Calculated properties

Q: What does vdW-DF3-opt2 give for higher manganese silicide Mn₁₅Si₂₆?
A: The atomic volume is 12 A^3/atom.
In the lab, it shows a volume of 12.18 Å³/atom (diffraction).

Q: What does AM05 give for δ-TaN (Fm-3m)?
A: The a-axis lattice constant is 4.369 angstrom.
As measured, TaN (Fm-3m) has a = 4.323 Å (cubic, powder).

Task: estimate the r2SCANh result for In₂Au (Fm3̄m, cubic).
Answer: aggregate shear modulus 22.2 GPa, polycrystalline Young's modulus E 60.3 GPa, aggregate Poisson's ratio 0.356, C11 94.4 GPa, C12 57.4 GPa and C13 57.4 GPa

Task: estimate the r2SCAN+D4 result for ZrS₃ (P2₁/m, monoclinic).
Answer: a-axis lattice constant 5.155 angstrom, lattice constant b 3.640 angstrom, cell parameter along the c axis 9.075 angstrom and beta 97.33 degrees
In experiments on it, a = 5.12, b = 3.62, c = 8.98 Å (powder X-ray diffraction, on the paper's own axes).

Task: estimate the PET-OMat (a learned potential that was trained on PBE), at its own relaxed structure and not DFT's result for Pd2ZrGa (Fm-3m).
Answer: atomic volume 17 A^3/atom

Q: What does DFT-PBEsol give for alpha-KNO3 (Pnma)?
A: The atomic volume is 16 A^3/atom.
Experimentally, KNO3 (Pnma) has a volume of 15.96 Å³/atom (298 K, diffraction).

Q: What does DFT-HSE06 give for Ta₂K₃AsS₁₁ (Cc, monoclinic)?
A: The calculated bandgap energy is 2.8 eV.
As measured, Ta2K3AsS11 (Cc) has an optical gap of 2.21 eV (powder, electronic absorption spectroscopy).

Task: estimate the r2SCAN+rVV10, corrected for spin-orbit coupling result for Hg₃AsS₄Cl (P6₃mc, hexagonal).
Answer: formation enthalpy -0.3 eV/atom

Task: estimate the revPBE result for CeB₆ (Pm3̄m, cubic).
Answer: C33 466 GPa, C44 70.8 GPa and C66 70.8 GPa
As measured, CeB6 (Pm-3m) has a C44 of 81 GPa (CsCl-type).

Q: What does revPBE+D3 give for Al₂MgO₄ spinel (remark: the highest polar mode's)?
A: The transverse optical phonon frequency at the Γ point is 672 cm-1.

Q: What does HSE06+D3 give for Ba2ZrS4 (I4/mmm)?
A: The calculated min. direct gap is 1.44 eV.

Task: estimate the DFT (LDA) result for W₃Eu₂O₁₂ (C2/c, monoclinic).
Answer: spin moment of europium 5.94 μ_B